DFT results

PBEsol gives Zn2Sc (P6/mmm) a Debye temperature from elastic constants of 404.0 K.

PBEsol predicts that Be2SrPAs (I4mm) has a Debye temperature from elastic constants of 389.2 K.

PET-OMat-S (machine-learned potential) gives BaHCl2 (P2/m) a Debye temperature from elastic constants of 194.0 K.

PBEsol predicts that AlIn4PAs4 (I-4m2) has a Debye temperature from elastic constants of 268.2 K.

PBEsol gives Cu2TlNaTe2 (P-3m1) a Debye temperature from elastic constants of 185.8 K.

PBEsol predicts that Sc4GeSe2Te (P2/m) has a Debye temperature from elastic constants of 362.8 K.

PBEsol predicts that cotunnite-type lead bromide has a Debye temperature from elastic constants of 112.5 K.

PBEsol predicts that Zn5HgMg2Te8 (P3m1) has a Debye temperature from elastic constants of 192.1 K.

PBEsol predicts that Ca2LiO2Br (R-3m) has a Debye temperature from elastic constants of 338.7 K.

PBEsol predicts that RbLiHgTe2 (I-4m2) has a Debye temperature from elastic constants of 139.3 K.

PBEsol predicts that MnCoNiIn (F-43m) has a Debye temperature from elastic constants of 392.7 K.

MACE-MPA-0 (machine-learned potential) predicts that Al3InP2Sb2 (C2) has a Debye temperature from elastic constants of 314.3 K.

r2SCAN predicts that Sr4PtPd (C2/m) has a Debye temperature from elastic constants of 127.4 K.

HSEsol predicts that Nb2Ru (I4/mmm) has a Debye temperature from elastic constants of 364.1 K.

PBEsol gives AlCdSbSe (R3m) a Debye temperature from elastic constants of 231.4 K.

PBEsol gives Na4Br3F (Pm-3m) a Debye temperature from elastic constants of 241.7 K.

PBEsol gives ZnCd6S7 (R3m) a Debye temperature from elastic constants of 230.3 K.

HSE06 predicts that VIr2Zn (P4/mmm) has a Debye temperature from elastic constants of 354.3 K.

r2SCAN gives SnSrLa2O6 (R-3) a Debye temperature from elastic constants of 377.8 K.

PBEsol gives Mo5Nb3 (Fmmm) a Debye temperature from elastic constants of 419.9 K.

PBEsol predicts that Mo2WTaAs4 (Pmm2) has a Debye temperature from elastic constants of 419.8 K.

PBEsol predicts that ordered In0.6Ga0.4As (Imm2) has a Debye temperature from elastic constants of 268.4 K.

r2SCAN predicts that NiAs2 (nickel diarsenide) (C2/c) has a Debye temperature from elastic constants of 364.8 K.

PBEsol predicts that Mg3K2GeP4 (C222) has a Debye temperature from elastic constants of 272.4 K.

PBEsol predicts that NiZr3 (P4/mmm) has a Debye temperature from elastic constants of 317.1 K.

PBEsol predicts that Cr3Mo2WB6 (C2) has a Debye temperature from elastic constants of 764.1 K.

MACE-MPA-0+D3(BJ) (machine-learned potential) predicts that Rb2ZnSe2 (Ibam) has a Debye temperature from elastic constants of 138.5 K.

r2SCAN gives CdSiPAs (I2_12_12_1) a Debye temperature from elastic constants of 342.2 K.

PBEsol gives HfNbSn (I4mm) a Debye temperature from elastic constants of 307.7 K.

PET-OMat-S (machine-learned potential) gives Zn2CuLi (Immm) a Debye temperature from elastic constants of 320.8 K.

WC gives NiTa (P4/mmm) a Debye temperature from elastic constants of 309.4 K.

Experiment gives Rb2Pd3Se4 (orthorhombic Fddd, layered kagome) a Debye temperature of 143 K (calorimetric, thermal-relaxation calorimetry). PBEsol gives Rb2Pd3Se4 (Fmmm) a Debye temperature from elastic constants of 138.6 K.